First-principles data

r²SCAN gives Co7Mg (#229) a maximum on-site magnetic moment of 2.09 μ_B, a net magnetization of 1.62 T, an absolute spin polarisation at the Fermi level of 51 % and a magnetic energy difference ΔE = E_other − EFM (lowest-energy other order) of 162 meV per magnetic atom.
r²SCAN predicts that Mn2O4V (#2) has a maximum on-site magnetic moment of 3.91 μ_B, a net magnetization of 0.46 T and a magnetic energy difference ΔE = E_other − EFM (lowest-energy other order) of -45.4 meV per magnetic atom.
r2SCAN+U gives SrCaFe2O5 (Cm) a maximum on-site magnetic moment of 3.88 μ_B, a net magnetization of 0.00 T and a magnetic energy difference ΔE = E_other − EFM (lowest-energy other order) of -239 meV per magnetic atom.
r²SCAN gives PtRhV (#65) a maximum on-site magnetic moment of 1.30 μ_B, a net magnetization of 0.00 T, an absolute spin polarisation at the Fermi level of 0.0 % and a magnetic energy difference ΔE = E_other − EFM (lowest-energy other order) of -3 meV per magnetic atom.
r²SCAN predicts that AgBa2O6W (#139) has a maximum on-site magnetic moment of 0.32 μ_B, a net magnetization of 0.05 T, an absolute spin polarisation at the Fermi level of 16 % and a magnetic energy difference ΔE = E_other − EFM (lowest-energy other order) of 6 meV per magnetic atom.
r2SCAN+rVV10 predicts that SrCuTeO4 (Cc) has a maximum on-site magnetic moment of 0.59 μ_B, a net magnetization of 0.00 T and a magnetic energy difference ΔE = E_other − EFM (lowest-energy other order) of -24.7 meV per magnetic atom.
r²SCAN predicts that FePd3 (#194) has a maximum on-site magnetic moment of 3.58 μ_B, a net magnetization of 0.87 T, an absolute spin polarisation at the Fermi level of 53 % and a magnetic energy difference ΔE = E_other − EFM (lowest-energy other order) of 117 meV per magnetic atom. When FePd3 (Cu3Au type, Pm-3m) is measured, the ordered moment is 2.7 μB (for Fe). When FePd3 (Pm-3m) is measured, the saturation moment per atom is 1.09 μB (experimental moment per formula unit).
r2SCAN+U+rVV10 predicts that cesium chromium tribromide (#140) has a maximum on-site magnetic moment of 3.63 μ_B, a net magnetization of 0.31 T, an absolute spin polarisation at the Fermi level of 100 % and a magnetic energy difference ΔE = E_other − EFM (lowest-energy other order) of 12 meV per magnetic atom.
r²SCAN predicts that AsLiReTi (#216) has a maximum on-site magnetic moment of 0.29 μ_B, a net magnetization of 0.12 T, an absolute spin polarisation at the Fermi level of 42 % and a magnetic energy difference ΔE = E_other − EFM (lowest-energy other order) of 10.3 meV per magnetic atom.
r²SCAN gives vanadium monoselenide (#194) a maximum on-site magnetic moment of 2.39 μ_B, a net magnetization of 0.00 T and a magnetic energy difference ΔE = E_other − EFM (lowest-energy other order) of -240 meV per magnetic atom.
r2SCAN+rVV10 predicts that FeK3MnS4 (#19) has a maximum on-site magnetic moment of 3.80 μ_B, a net magnetization of 0.00 T and a magnetic energy difference ΔE = E_other − EFM (lowest-energy other order) of -412 meV per magnetic atom.
r2SCAN+U predicts that CdMn2O3 (Cc) has a maximum on-site magnetic moment of 4.02 μ_B, a net magnetization of 0.00 T and a magnetic energy difference ΔE = E_other − EFM (lowest-energy other order) of -73 meV per magnetic atom.
r²SCAN gives AgF3Ni (#63) a maximum on-site magnetic moment of 1.70 μ_B, a net magnetization of 0.00 T and a magnetic energy difference ΔE = E_other − EFM (lowest-energy other order) of -21 meV per magnetic atom.
r²SCAN gives Al2F9FeRb (#65) a maximum on-site magnetic moment of 3.29 μ_B, a net magnetization of 0.00 T and a magnetic energy difference ΔE = E_other − EFM (lowest-energy other order) of -50 meV per magnetic atom.
r²SCAN predicts that Y3FeO6 (Cmc21) has a maximum on-site magnetic moment of 3.62 μ_B, a net magnetization of 0.44 T and a magnetic energy difference ΔE = E_other − EFM (lowest-energy other order) of 1 meV per magnetic atom.
PBE gives Ni8V (#139) a maximum on-site magnetic moment of 0.29 μ_B, a net magnetization of 0.19 T and an absolute spin polarisation at the Fermi level of 48 %.
r²SCAN gives CoFe5P3 (#38) a maximum on-site magnetic moment of 2.56 μ_B, a net magnetization of 1.00 T and a magnetic energy difference ΔE = E_other − EFM (lowest-energy other order) of 34 meV per magnetic atom.
r²SCAN predicts that ordered BaMnSb0.5As1.5 (#44) has a maximum on-site magnetic moment of 4.01 μ_B, a net magnetization of 0.00 T and a magnetic energy difference ΔE = E_other − EFM (lowest-energy other order) of -415 meV per magnetic atom.
r²SCAN predicts that BaMnCoP2 (Cmme) (remark: the magnetic order is undecided) has a maximum on-site magnetic moment of 3.32 μ_B, a net magnetization of 0.24 T and an absolute spin polarisation at the Fermi level of 54 %.
r2SCAN+U+rVV10 gives CaCl4Mn (#88) a maximum on-site magnetic moment of 4.38 μ_B, a net magnetization of 0.00 T and a magnetic energy difference ΔE = E_other − EFM (lowest-energy other order) of -3 meV per magnetic atom.
r2SCAN+rVV10 gives GdH6Na3 (#14) (remark: the magnetic order is undecided) a maximum on-site magnetic moment of 6.83 μ_B, a net magnetization of 0.55 T and a magnetic energy difference ΔE = E_other − EFM (lowest-energy other order) of 0.0 meV per magnetic atom.
r²SCAN gives CaIrMnO6 (#163) a maximum on-site magnetic moment of 2.42 μ_B and a net magnetization of 0.00 T.
r²SCAN predicts that CoIO4Re (#160) (remark: the magnetic order is undecided) has a maximum on-site magnetic moment of 2.40 μ_B, a net magnetization of 0.00 T and a magnetic energy difference ΔE = E_other − EFM (lowest-energy other order) of 0.0 meV per magnetic atom.
r²SCAN predicts that KMn4P3 (#123) has a maximum on-site magnetic moment of 3.73 μ_B, a net magnetization of 0.00 T and a magnetic energy difference ΔE = E_other − EFM (lowest-energy other order) of -292 meV per magnetic atom.